First-principles data

crystal  space group  system  functional  remark  result  experiment
alpha-cristobalite SiO2  P41212  (001) surface, 6.9 Å film  DFT-PBE  -  ionization potential 7.95 eV  SiO2 (amorphous): ionisation energy 9.4 eV
Ag (metallic silver)  R-3m  (11-20)-oriented surface, d_slab = 4.3 Å  MEAM (force field)  -  surface energy σ 0.96 J/m^2  Ag (Fm-3m): mean surface energy 1.14 J/m² (crystal-vapor)
Ga2AlAs3  Imm2  (100) surface, 4.1 Å film  DFT-PBE  -  electron affinity 3.64 eV  -
SnSi2GeO8  C2  -  DFT-r2SCAN  -  hole conductivity effective mass (directional harmonic mean) 3.447 m_e  -
InGa3Al2P6  Pmm2  Pb substituting for Al, 1 in 4  DFT-PBEsol  -  ΔE_sub 2.46 eV  -
Ga2Al3As4Sb(11-20)  R3m  d_slab = 8.1 Å  PBE+D4  -  ionization potential 5.06 eV  -
K2PtC2  P-3m1  (11-20) surface, 7.6 Å film  HSE06@PBE  -  calculated minimum direct band gap 1.197 eV  -
ZrTiSi4(110)  F222  d_slab = 6.4 Å  DFT-PBEsol  -  surface energy σ 2.25 J/m^2  -
normal spinel magnesium indate  -  -  DFT-PBE  -  mean high-frequency relative permittivity 4.007; orientationally averaged refractive index in the long-wavelength limit 2.002; Δn (ne − no) 0.000  -
Mg4CdO5  Immm  (010) surface, 4.4 Å film  DFT-PBEsol  -  electron affinity 2.95 eV  -
ZrTiN2(11-20)  P-6m2  d_slab = 7.6 Å  vdW-DF-cx  -  vacuum work function 3.09 eV  -
ScNbS4  P2/m  -  PET-OMat-S (machine-learned potential)  doubtful: it includes the strain energy of another functional's geometry  formation enthalpy -1.22 eV atom⁻¹  -
Ga8Te4Se3S  P3m1  Zn substituting for Ga (site 7 of 8), 12.5% Zn  PBE+D3(BJ)  -  lattice constant a 3.909 angstrom; per-atom volume change ΔV/V0 -1.421 %  -
MgCdZnTe3  P63mc  Cl substituting for Te (next to 1 Cd and 3 Mg), 1 in 18  DFT-PBEsol  -  lattice constant a 4.486 angstrom; cell parameter along the c axis 22.06 angstrom; average distance from the dopant site to its 4 nearest neighbors 2.914 angstrom; per-atom volume change ΔV/V0 0.680 %  -
chalcopyrite zinc tin diphosphide(110)  -  d_slab = 4.0 Å  HSE06@PBE  -  calculated energy gap 1.83 eV  bulk ZnSnP2 (I-42d): band gap 1.66 eV (298 K, direct)
MoSSe  P-3m1  two-dimensional crystal, 4 monolayers  HSE06@PBE  -  calculated energy gap 1.19 eV  MoSSe (P3m1): optical gap 1.68 eV (film, 1 layer, photoluminescence)
CoNiAl2  P4/mmm  -  DFT-PBEsol  -  lattice constant a 2.820 angstrom; cell parameter along the c axis 5.775 angstrom; density ρ 6.203 g cm⁻³; mean NN distance 2.456 angstrom; shortest interatomic distance 2.450 angstrom  -
Zr2Ti2NbN5(100)  C2/m  d_slab = 18.2 Å  DFT-PBE  -  mean NN distance 2.114 angstrom; film thickness measured between the outermost atomic centers 16.84 angstrom; shortest interatomic distance 1.994 angstrom  -
InGaAlAs3  Cm  (010) surface, 8.3 Å film  DFT-PBEsol  doubtful: it includes the strain energy of another functional's geometry  surface energy σ 0.65 J/m^2  -
Si  Ia-3  (110) surface, 7.1 Å film, hydrogen-capped  DFT-PBEsol  -  electron affinity 3.60 eV  -
RhSi (rhodium monosilicide)  -  slab cut parallel to the (010) plane, thickness: approx. 9 Å  DFT-PBE  -  vacuum work function 4.55 eV  -
Fe2Ni  P-3m1  (0001) surface, 9.7 Å film  MACE-MPA-0 (machine-learned potential)  -  surface energy σ 2.58 J/m^2  -
TaMoS4  C2/m  -  DFT (LDA)  doubtful  D(E) averaged from about 0.4 eV below to about 0.4 eV above EF 0.430 states/eV per atom  -
Ga2Al2PN3  Fmm2  -  DFT-PBE  -  volume per atom 13.2 Å^3/atom  -
HgCdSeTe  Pmm2  -  Stillinger-Weber (force field)  -  volume per atom 30.8 Å^3/atom  -
δ′-niobium(III) nitride(10-10)  P63/mmc  d_slab = 5.2 Å  BLYP  -  D(E) averaged from about 0.2 eV below to about 0.2 eV above EF 0.770 states/eV per atom  -
B1 aluminium nitride(110)  -  d_slab = 22.9 Å  DFT (LDA)  -  ionization potential 4.77 eV  AlN (P63mc): ionisation energy 9.5 eV (air-exposed epitaxial film, unchanged after sputter and anneal, synchrotron ARUPS)
fcc platinum(001)  -  d_slab = 9.8 Å  DFT-PBEsol  -  mean NN distance 2.739 angstrom; film thickness measured between the outermost atomic centers 7.708 angstrom; shortest interatomic distance 2.733 angstrom  -
SnGeSi4  Imm2  neutral Sn_Ge, 30-atom cell, chemical potentials of the pure elements  DFT-r2SCAN  doubtful: it includes the strain energy of another functional's geometry  defect formation enthalpy ΔHf 0.23 eV  -
InGaSe2  R3m  -  r²SCAN+D4  doubtful: it includes the strain energy of another functional's geometry  formation enthalpy -0.64 eV atom⁻¹  -
HfTi3N4(010)  C2/m  d_slab = 7.6 Å  DFT (LDA)  -  D(E) averaged from about 0.2 eV below to about 0.2 eV above EF 0.554 states/eV per atom  -
MgTe (magnesium telluride)  P6422  -  DFT-r2SCAN  -  lattice constant a 4.446 angstrom; cell parameter along the c axis 10.50 angstrom  -